Compound & Space group & System & Method & Result & expt. \\
\hline
Ba2TiNbO6 & Cmmm & N substituting for O (next to 2 Ti), 1 in 18 & SevenNet-0 (machine-learned potential) & substitution energy 2.98 eV & - \\
MgS & P63mc & P substituting for S (site 4 of 4), 1 in 24 & PBE0 & calculated widest gap near the Fermi level 2.967 eV; calculated gap between filled and empty levels 0.000 eV; net spin moment of the cell 1 μB; largest spin moment on one atom 0.321 μB & - \\
hafnium titanate & - & (100) slab, around 8 Å in thickness & DFT-PBEsol & ionization energy 6.89 eV & - \\
monoclinic HfTaTe4 & P2/m & 2D sheet, number of layers: 2 & PBE+rVV10L & density of states within about 0.2 eV of the Fermi level 0.516 states/eV per atom & - \\
L12 Fe3Pt & Pm-3m & - & WC & net moment 1.95 μB/atom & Fe0.75Pt0.25 (alloy, Fm-3m): saturation moment per atom 2.02 μB (experiment) \\
4H-niobium(IV) selenide & P-6m2 & 2D sheet, 1 layer thick & rev-vdW-DF2 & calculated band gap 0.00 eV & bulk NbSe2 (P-6m2): band gap 0 eV (a metal, no gap) \\
cubic As4Ge3 & P-43m & neutral vacancy on the Ge sublattice, 28-site supercell, μ_Ge at the Ge-rich limit & PET-OMat-S (machine-learned potential) & defect formation energy 0.65 eV & - \\
Ga5AlP3As3 & Pm & neutral P vacancy (site 1 of 3), 24-atom cell & DFT-PBEsol & calculated gap between filled and empty levels 0.000 eV & - \\
CaFe2PAs & I4mm & - & DFT-PBE & density of states within about 0.2 eV of the Fermi level 0.434 states/eV per atom & - \\
monoclinic Co3Ni3S4Sn4 & Cm & - & DFT (LDA) & volume 15.0 Å³/atom & - \\
V6OsGe & Pm-3 & Sb substituting for Ge, 1 in 4 & PET-OMAD-S (machine-learned potential) & substitution energy 0.66 eV & - \\
tetragonal MoSi4W & I41/amd & (001)-oriented surface, film thickness 15.6 Å & DFT-r2SCAN & work function 4.60 eV & - \\
Ga4AlP5 & Imm2 & (100) surface, 5.8 Å film & DFT-r2SCAN & mean distance to the nearest neighbour 2.335 Å; distance between the film's outermost nuclei 4.257 Å; shortest distance between two atoms 2.316 Å & - \\
orthorhombic magnesium silicon diphosphide & Pna21 & (010)-oriented surface, film thickness 8.1 Å & DFT-HSE06 & ionization energy 6.10 eV & - \\
Y3Sc2Al2N7 & R3m & O substituting for N (site 2 of 7), 1 in 21 & DFT-PBE & calculated widest gap near the Fermi level 0.288 eV; calculated gap between filled and empty levels 0.000 eV & - \\
HfZr2N3 & P-3m1 & (10-10) surface, 8.3 Å film & DFT-PBEsol & surface energy 2.89 J/m2 & - \\